Simulation summary

According to MACE-MPA-0+D3(BJ) (machine-learned potential), kawazulite (Bi2Te2Se) (under uniaxial strain of +0.75% in the [1-100] direction) has a cell volume per atom of 32 A^3/atom.
At the PET-OMAD-S (machine-learned potential) level, intermetallic AgRu2Al3In [Amm2, orthorhombic] shows a cell volume per atom of 15 A^3/atom.
At the HSE06 hybrid DFT level, intermetallic Pd4CdAg2 [Immm, orthorhombic] shows a cell volume per atom of 16 A^3/atom.
At the DFT (PBEsol) level, ScSbSTe2 [Imm2] shows a cell volume per atom of 28 A^3/atom.
In the lab, BiOF (P4/nmm) shows a volume of 14.66 Å³/atom (diffraction). At the DFT (PBEsol) level, zavaritskite (BiOF) [P4/nmm] shows a cell volume per atom of 15 A^3/atom.
At the DFT (PBEsol) level, intermetallic NiCuAl2 [P4/mmm, tetragonal] ((001) in-plane biaxial strain of +2%) shows a cell volume per atom of 12 A^3/atom.
Experimentally, SO2 (Aea2) has a volume of 18.45 Å³/atom (143 K, diffraction). According to rev-vdW-DF2, SO2 [Aea2, orthorhombic] has a cell volume per atom of 17 A^3/atom.
According to HSE06 hybrid DFT, Si2CP4 [Aea2, orthorhombic] has a cell volume per atom of 21 A^3/atom.
At the DFT (PBEsol) level, stannite Cu2HgSiTe4 [I-42m] (-2% uniaxial strain along [100]) shows a cell volume per atom of 27 A^3/atom.
At the r2SCAN+D3(BJ) level, Ti2AsPSe8 [C2/m, monoclinic] ((001) in-plane biaxial strain of -3.6%) shows a cell volume per atom of 21 A^3/atom.
According to r2SCAN meta-GGA, Na6Si2O7 [P2/c, monoclinic] has a cell volume per atom of 13 A^3/atom.
At the r2SCAN+rVV10 level, C18H10S4 [P-1, triclinic] (at p = 4 GPa) shows a cell volume per atom of 10 A^3/atom.
According to DFT (PBEsol), Al5SiS4 [I4/m] (at 4 GPa) has a cell volume per atom of 16 A^3/atom.
According to PET-OMat-S (machine-learned potential), TaCo [Pmma] has a cell volume per atom of 14 A^3/atom.
At the rev-vdW-DF2 level, Al2TeSe [P3m1, trigonal] shows a cell volume per atom of 28 A^3/atom.
According to DFT (PBEsol), ZnHg4S4Se [P1, triclinic] (remark: doubtful: two programs disagree under PBEsol) has a cell volume per atom of 25 A^3/atom.
According to r2SCAN meta-GGA, intermetallic Y3CuAg2Ga3 [P-62m, hexagonal] has a cell volume per atom of 20 A^3/atom.
At the DFT (PBEsol) level, Sc5Sb4O [Immm, orthorhombic] (remark: doubtful: it relaxed to a cell whose proportions differ from the given one's by over 8%) shows a cell volume per atom of 21 A^3/atom.
In the lab, unstrained SrSnO3 (Pnma) shows a volume of 13.13 Å³/atom (diffraction). According to SevenNet-0 (machine-learned potential), tetragonal perovskite SrSnO3 ((001) in-plane biaxial strain of +1.5%) has a cell volume per atom of 14 A^3/atom.
At the r2SCAN meta-GGA level, BaCaCu8As4 [C2/m] shows a cell volume per atom of 17 A^3/atom.
In the lab, NbAs (I41md) shows a volume of 17.39 Å³/atom (diffraction). At the HSE03 level, NbAs (niobium arsenide) [I41md, tetragonal] shows a cell volume per atom of 17 A^3/atom.
According to EAM (force field), intermetallic TaTi5Fe4Cu2 [I4/mmm, tetragonal] has a cell volume per atom of 14 A^3/atom.
According to SevenNet-l3i5 (machine-learned potential), SnGeC4 [P-3m1] has a cell volume per atom of 12 A^3/atom.
In experiments on AlAs (F-43m), the volume is 22.67 Å³/atom (diffraction). At the DFT (PBEsol) level, AlAs (aluminum arsenide) shows a cell volume per atom of 23 A^3/atom.